Simulation summary

Experiment gives Ca4GdO(BO3)3 (Cm) a volume of 12.49 Å³/atom (diffraction).
Q: What does LAK give for monoclinic Ca4GdO(BO3)3 in Cm?
A: The volume is 12.7 Å³ per atom.

As measured, KYbSiS4 (P21) has a = 6.316, b = 6.557, c = 8.571 Å (single crystal, 298 K, single-crystal X-ray diffraction, on the paper's own axes).
Task: estimate the PBE result for monoclinic KYbSiS4 in P2_1.
Answer: lattice constant a 6.483 Å, lattice constant b 6.636 Å, lattice constant c 8.690 Å and cell angle β 107.20 degrees

Experimentally, CeC2 (I4/mmm) has a formation enthalpy of -97.1 kJ/mol (tetragonal, 298 K).
Task: estimate the PBE result for tetragonal CeC2.
Answer: formation energy -0.16 eV per atom

Measurements on LaCuOTe (P4/nmm) find a band gap of 2.4 eV (powder, optical measurement).
Task: estimate the revTPSS result for tetragonal LaCuOTe in P4/nmm.
Answer: calculated least direct gap 1.13 eV

Task: estimate the BEEF-vdW result for orthorhombic CsVO3 in Pbcm.
Answer: formation energy -2.43 eV per atom

When LaCuOS (P4/nmm) is measured, the volume is 17.00 Å³/atom (diffraction).
Task: estimate the optB86b-vdW result for tetragonal LaCuOS in P4/nmm.
Answer: volume 16.6 Å³ per atom

Q: What does revPBE give for orthorhombic Co2Si in Pnma?
A: The spin moment of Co is 0.56 μB.

Task: estimate the PBE+D3 result for L21 Ru2MnGe.
Answer: volume 13.1 Å³ per atom

Experiment gives NdScO3 (Pnma) a band gap of 5.52 eV (film, ellipsometry).
Q: What does G0W0@HSE06 give for orthorhombic perovskite NdScO3 (at the r2SCAN geometry) (remark: 4f levels left out)?
A: The calculated band gap is 7.36 eV.

When BiTeCl (P63mc) is measured, the band gap is 0.7 eV (polar hexagonal layered, optical spectroscopy).
Task: estimate the HSE06 with spin-orbit coupling result for hexagonal BiTeCl in P6_3mc (cell and ions relaxed in r2SCAN+rVV10).
Answer: calculated band gap 0.77 eV

In experiments on ZnCo2O4 (Fd-3m), the optical gap is 2.26 eV (film, optical transmission).
Task: estimate the DD-r²SCANH with spin-orbit coupling result for cubic ZnCo2O4 in Fd-3m (geometry: r2SCAN+U).
Answer: calculated least direct gap 3.87 eV

When AlSb (F-43m) is measured, the longitudinal speed of sound is 4.85 km/s (298 K), the transverse speed of sound is 2.84 km/s and the Debye temperature is 292 K.
Task: estimate the r²SCAN+D4 result for AlSb.
Answer: longitudinal speed of sound 4.88 km/s, transverse speed of sound 2.78 km/s and Debye temperature 297 K